First-principles data

With r2SCAN, we obtain for Ir2Cu3 (space group P4/nmm) a volume per atom of 12.6 Å³ per atom.
Calculations on marcasite FeS$_{2}$ (space group Pnnm, orthorhombic) with r2SCAN yield a volume per atom of 13.5 Å³ per atom. Experimentally, it has a volume of 13.61 Å³/atom (diffraction).
Calculations on SrZrSe$_{3}$ (space group Pnma, orthorhombic) with r2SCAN yield a volume per atom of 26.9 Å³ per atom.
Calculations on Ag$_{3}$SBr (space group C2, monoclinic) (ISPIN = 1) with r2SCANh yield a volume per atom of 22.1 Å³ per atom.
Calculations on Rb$_{4}$V$_{2}$O$_{7}$ (space group C2/m, monoclinic) with r2SCAN yield a volume per atom of 19.2 Å³ per atom.
Calculations on Mn$_{2}$FeN$_{3}$ (space group C2/c, monoclinic) with r2SCAN yield a volume per atom of 10.6 Å³ per atom.
With r2SCAN+U, we obtain for Rb$_{3}$Mo$_{2}$O$_{8}$ (space group C2/m, monoclinic) a volume per atom of 19.1 Å³ per atom.
Calculations on Bi$_{2}$Pt$_{3}$Te$_{4}$ (space group P-3m1, trigonal) with r2SCAN+D4 yield a volume per atom of 25.6 Å³ per atom.
Calculations on LiCaPrBONTe$_{2}$ (space group C2, monoclinic) with r2SCAN+rVV10 yield a volume per atom of 21.6 Å³ per atom.
Calculations on Cs$_{3}$Bi$_{2}$Ta$_{3}$O$_{12}$ (space group C2/m, monoclinic) with r2SCAN yield a volume per atom of 20.3 Å³ per atom.
Calculations on CaLa$_{2}$SnO$_{6}$ (space group R-3, rhombohedral) with HSE06 yield a volume per atom of 14.5 Å³ per atom.
Calculations on Ta$_{4}$VSb$_{11}$O$_{32}$ (space group P1, triclinic) with r2SCAN yield a volume per atom of 13.3 Å³ per atom.
Calculations on Rh$_{5}$CuZnIn$_{5}$ (space group Pmn2$_{1}$, orthorhombic) (ISPIN = 1) with r2SCAN+rVV10 yield a volume per atom of 15.8 Å³ per atom.
Calculations on IrPd8Au3Sn12 (space group P2/m) with r2SCAN yield a volume per atom of 20.6 Å³ per atom.
Calculations on Mg$_{2}$Ni$_{3}$P (space group R-3m, rhombohedral) with r2SCAN yield a volume per atom of 12.6 Å³ per atom.
Calculations on Sr$_{3}$La$_{4}$Ge$_{13}$ (space group Cmcm, orthorhombic) with r2SCAN yield a volume per atom of 25.0 Å³ per atom.
Calculations on rock-salt LaO (space group Fm-3m, cubic) with SCAN yield a volume per atom of 16.9 Å³ per atom.
With r2SCAN, we obtain for Zr$_{2}$WC$_{3}$ (space group C2/m, monoclinic) a volume per atom of 11.9 Å³ per atom.
With r2SCAN, we obtain for HfCu$_{2}$Si$_{2}$ (space group P4/nmm, tetragonal) a volume per atom of 14.3 Å³ per atom.
With r2SCAN, we obtain for K$_{2}$Zn$_{3}$H$_{8}$ (space group Pc, monoclinic) a volume per atom of 14.5 Å³ per atom.
With r2SCAN+rVV10, we obtain for Ca$_{2}$Pd$_{2}$Ge (space group Cmce, orthorhombic) a volume per atom of 21.1 Å³ per atom.
Calculations on BaCa$_{2}$(AsO$_{4}$)$_{2}$ (space group R-3, rhombohedral) with HSE06 yield a volume per atom of 13.6 Å³ per atom.
Calculations on K$_{2}$Ca$_{9}$Ni$_{6}$Ru$_{18}$P$_{24}$ (space group Cmm2, orthorhombic) with r2SCAN yield a volume per atom of 17.0 Å³ per atom.
With r2SCAN, we obtain for Ga$_{9}$Ge$_{2}$SiBiAs$_{5}$ (space group Cm, monoclinic) a volume per atom of 23.6 Å³ per atom.